Mn₃FeBC₃ (Pm)
functional: GGA-PBEsol
density of electronic states g(E) within roughly 0.4 eV on either side of the Fermi level: 0.612 states/eV per atom
spin polarization near the Fermi level: 4.91 %
G_H: 104.0 GPa
modulus of elasticity (Hill average): 270.2 GPa
max. Γ phonon freq. (computed cell): 753.9 cm⁻¹
largest on-site spin moment: 1.785 Bohr magnetons

CuAl₇ (Fm-3m), neutral copper-on-aluminum antisite defect (Cu_Al) (next to 10 Al and 2 Cu), 64-atom cell, Al-rich growth conditions
functional: r2SCAN+D3(BJ)-ATM
formation energy: 0.0 eV

VMoN₂ (11-20) (P-6m2), film 4.2 angstroms in thickness
functional: HSE12s
density of electronic states g(E) within roughly 0.2 eV on either side of the Fermi level: 0.452 states/eV per atom

germanium monosulfide (P3m1), two-dimensional (2D) nanosheet, layer count 5
functional: rVV10
theoretical E_g: 0.0 eV
expt.: GeS (Pnma): band gap = 1.6 eV (nanostructure, 60 layers, absorption edge)

Sr₂TiOsO₆ (Fm-3m), neutral osmium vacancy (V_Os), supercell size: 40 atoms, reference: pure elements
functional: GGA-PBEsol
remark: doubtful
formation energy: 3.0 eV

AgAuTe (C2/m)
functional: GGA-PBEsol
density of electronic states g(E) within roughly 0.4 eV on either side of the Fermi level: 0.220 states/eV per atom

V₂CGe (11-20) (P6₃/mmc), film 7.4 angstroms in thickness
functional: r²SCAN
density of electronic states g(E) within roughly 0.2 eV on either side of the Fermi level: 0.724 states/eV per atom

NaBa₂RuO₆ (Fm-3m)
functional: HSE
remark: doubtful: it includes the strain energy of another functional's geometry
formation energy from the elements: -1.7 eV per atom

LaNiO2 (P4/mmm)
functional: GGA-PBEsol
density of electronic states g(E) within roughly 0.4 eV on either side of the Fermi level: 0.237 states/eV per atom
largest on-site spin moment: 0.588 Bohr magnetons

In2Ga3Sb5 (I-4m2), neutral Ga vacancy (site 2 of 2), 30-atom cell, from the pure elements
functional: r²SCAN
formation energy: 2.7 eV

Sc₃P₂Bi (P6₃/mmc), hafnium at the scandium position (Hf_Sc) (3-fold site), site fraction 1/18
functional: r²SCAN
unit cell dimension a: 3.833 Å
lattice parameter c: 19.93 Å
⟨d_NN⟩ (dopant site, 3-fold coordination): 2.569 Å
relative change in mean atomic volume: -0.294 %

Mg₅La₆Ag (010) (Cmmm), film 16.5 angstroms in thickness
functional: r2SCAN+SOC
remark: doubtful: it includes the strain energy of another functional's geometry
γ_surf: 0.9 J/m^2

Hf3Cu (P4/mmm), Mo substituting for Hf (13-fold site), 1 in 24
functional: HSEsol
density of electronic states g(E) within roughly 0.4 eV on either side of the Fermi level: 0.670 states/eV per atom

InAlS2 (Ima2), (010) surface, 18.0 Å film
functional: HISS
ionization potential (IP): 5.5 eV

YNiAl4Ge2 (R-3m), (11-20) surface, 4.1 Å film
functional: GGA-PBEsol
E_vac − E_F: 4.1 eV

Nb₂Pd (Fmmm)
functional: vdW-DF2
density of electronic states g(E) within roughly 0.2 eV on either side of the Fermi level: 0.720 states/eV per atom
average v_F: 5.100 10⁵ m/s

cesium nitrite (P3₁21), rubidium at the cesium position (Rb_Cs), site fraction 1/9
functional: GGA-PBEsol
remark: doubtful: the cell isn't fully relaxed
substitution energy E_sub: 0.1 eV

Y₃IrAl₃SnGe (P3), neutral yttrium vacancy (V_Y), 27-atom supercell
functional: BEEF-vdW
density of electronic states g(E) within roughly 0.4 eV on either side of the Fermi level: 0.298 states/eV per atom

TlFeBr₃ (001) (Pnma), film 22.6 angstroms in thickness
functional: r²SCAN
net magnetization: 0.8 μB/atom

BaCaMnTe3 (Cmcm), neutral Ca-on-Ba antisite, 36-atom cell, from the pure elements
functional: PET-OMat-S (machine-learned potential)
remark: not the ground state
formation energy: 0.9 eV

Ca4BiTe2Br (I4/mmm), (100) surface, 6.3 Å film
functional: HSE
γ_surf: 0.3 J/m^2

CaTlInPbBr₆ (R3)
functional: GGA-PBEsol
theoretical E_g: 2.9 eV

wolframite-type gallium tantalate (P2/c), scandium at the gallium position (Sc_Ga), site fraction 1/4
functional: r2SCAN+rVV10
substitution energy E_sub: -4.5 eV

BaTa₅O₈ (P4/m)
functional: mTASK
density of electronic states g(E) within roughly 0.4 eV on either side of the Fermi level: 0.132 states/eV per atom